Calculated properties

| Formula | Space group | System | Functional | Remark | Result | experiment |
|---|---|---|---|---|---|---|
| As$_{2}$CuO$_{6}$ | P$\bar{1}$ | uniaxial strain ∥ [010]: -2.4% | vdW-DF | - | largest local magnetic moment (spin contribution) 0.559 μ_B | - |
| NdPd2Sn2 | I4/mmm, #139 | -1% uniaxial strain along [100] | HSEsol | - | largest local magnetic moment (spin contribution) 3.094 μ_B | - |
| MnSe$_{4}$Ti$_{2}$ | C2/m | up-up-down spin configuration | rMS-RPBEl | - | largest local magnetic moment (spin contribution) 3.909 μ_B; energy difference ΔE with respect to the FM-initialised solution 53.15 meV per Mn atom | - |
| AsCo$_{2}$O$_{6}$ | P$\bar{3}$1m | - | HSE06 | - | largest local magnetic moment (spin contribution) 0.191 μ_B | - |
| Ge$_{4}$Na$_{2}$Ni$_{5}$O$_{14}$ | P$\bar{1}$ | - | r²SCAN | - | largest local magnetic moment (spin contribution) 1.710 μ_B | - |
| TeV | Cmcm | - | LDA | - | largest local magnetic moment (spin contribution) 2.373 μ_B | - |
| BaIrO$_{6}$Pt | P312 | +0.5% (0001) biaxial strain | HSE06 | - | largest local magnetic moment (spin contribution) 1.466 μ_B; ΔE vs. the undeformed cell 0.480 meV atom⁻¹; mean in-plane stress σ$_{∥}$ (positive = tensile) 1.163 GPa | - |
| CrO$_{4}$Rb$_{3}$ | I$\bar{4}$2m | at the lattice parameters of K$_{3}$CrO$_{4}$ | MGGAC | - | largest local magnetic moment (spin contribution) 0.921 μ_B | - |
| CrCs$_{2}$F$_{6}$Na | Fm$\bar{3}$m | - | HLE17 | - | largest local magnetic moment (spin contribution) 2.962 μ_B | - |
| Ca$_{3}$MnNiO$_{6}$ | R$\bar{3}$c | - | r²SCAN | not the ground state | largest local magnetic moment (spin contribution) 2.758 μ_B | ordered moment 2.2 μB (for Mn, neutron powder diffraction) |
| DyCu2Si2 | I4/mmm, #139 | -1% uniaxial strain along [001] | PBEsol+SOC | - | largest local magnetic moment (spin contribution) 4.564 μ_B | unstrained DyCu2Si2 (I4/mmm): ordered moment 8.3 μB (for Dy) |
| F$_{2}$OPu$_{2}$S | P$\bar{4}$m2 | P$\bar{4}$m2-type order, 33% pairs of dissimilar atoms | r²SCAN | - | largest local magnetic moment (spin contribution) 4.608 μ_B | - |
| Ni2V2O7 | C2/c | - | HSE06 | not the ground state | largest local magnetic moment (spin contribution) 1.732 μ_B | - |
| CdCr$_{2}$S$_{4}$ thiospinel | - | - | BLYP | - | largest local magnetic moment (spin contribution) 3.000 μ_B | ordered moment 3 μB (normal cubic spinel, single crystal, for Cr, 2 K, SQUID magnetometry) |
| CoIn$_{2}$Sc$_{3}$ | P4/mmm | pressure: 10 GPa | PBEsol+SOC | doubtful | largest local magnetic moment (spin contribution) 0.505 μ_B | - |
| Mg$_{3}$O$_{8}$V$_{2}$Zn | R$\bar{3}$m | - | PBEsol+U | - | largest local magnetic moment (spin contribution) 1.148 μ_B | - |
| MnCO3 | P2/c | spins up-up-down | PBEsol | - | largest local magnetic moment (spin contribution) 4.477 μ_B; energy difference ΔE with respect to the FM-initialised solution -21.99 meV per Mn atom | MnCO3 (calcite, R-3c): ordered moment 5 μB (for Mn) |
| O | P4$_{1}$2$_{1}$2 | - | HSE06+D3(BJ) | - | largest local magnetic moment (spin contribution) 0.835 μ_B | - |
| Ir$_{2}$MnSn | Fm$\bar{3}$m | at the lattice parameters of MnIr$_{2}$Ga | r²SCAN | - | largest local magnetic moment (spin contribution) 3.826 μ_B | - |
| NiO$_{3}$Ti | R32 | - | r²SCAN | not the ground state | largest local magnetic moment (spin contribution) 1.630 μ_B | NiO3Ti (R-3): ordered moment 2.3 μB (for Ni, neutron diffraction) |
| ClCr$_{2}$ISe$_{2}$ | Pmm2 | +3% (001) biaxial strain, out-of-plane dimension fixed | r2SCAN+rVV10 | - | largest local magnetic moment (spin contribution) 3.198 μ_B; ΔE vs. the undeformed cell 17.29 meV atom⁻¹; mean in-plane stress σ$_{∥}$ (positive = tensile) 3.600 GPa | - |
| CrO$_{4}$Zn$_{2}$ | C2/c | - | N12 | - | largest local magnetic moment (spin contribution) 1.724 μ_B | - |
| CaCo3V4O12 | Im-3 | - | r²SCAN | - | largest local magnetic moment (spin contribution) 2.493 μ_B | - |
| OSc$_{3}$Ti | Pm$\bar{3}$m | at the lattice parameters of Sc$_{3}$SnO | r²SCAN | doubtful: differences from other cells or methods may come from unequal k-meshes, smearings or other settings | largest local magnetic moment (spin contribution) 1.665 μ_B | - |
| Cs$_{2}$F$_{6}$Re | P$\bar{3}$m1 | +1.5% (0001) biaxial strain | HSE06 | - | largest local magnetic moment (spin contribution) 1.557 μ_B | - |
| A-type Gd$_{2}$O$_{3}$ | - | - | PBEsol | - | largest local magnetic moment (spin contribution) 6.778 μ_B; total energy with respect to the C2/m structure 6.71 meV atom⁻¹ | - |
| Mg5Ni3O8 | R-3m | spins parallel | PBEsol+SOC | - | largest local magnetic moment (spin contribution) 1.527 μ_B; magnitude of the largest atomic orbital magnetic moment 0.135 μ_B | - |
| Al$_{2}$CoO$_{6}$Sr$_{2}$ | C2/m | - | PBEsol | - | largest local magnetic moment (spin contribution) 2.561 μ_B | - |
| C$_{8}$H$_{5}$NiS$_{5}$ | P2$_{1}$ | pressure: 3 GPa | AK13 | - | largest local magnetic moment (spin contribution) 0.435 μ_B | - |
| Cr3FeS4 | I-42m | - | HISS | - | largest local magnetic moment (spin contribution) 3.489 μ_B | - |
| Cs2Li2RhO4 | Immm | +3% biaxial strain in the (001) plane, other dimensions held | r²SCAN | - | largest local magnetic moment (spin contribution) 0.586 μ_B; ΔE vs. the undeformed cell 12.16 meV atom⁻¹; mean in-plane stress σ$_{∥}$ (positive = tensile) 4.094 GPa | - |
| ClFeMoS$_{4}$ | P4/nmm | - | r2SCAN+rVV10 | - | largest local magnetic moment (spin contribution) 3.622 μ_B | - |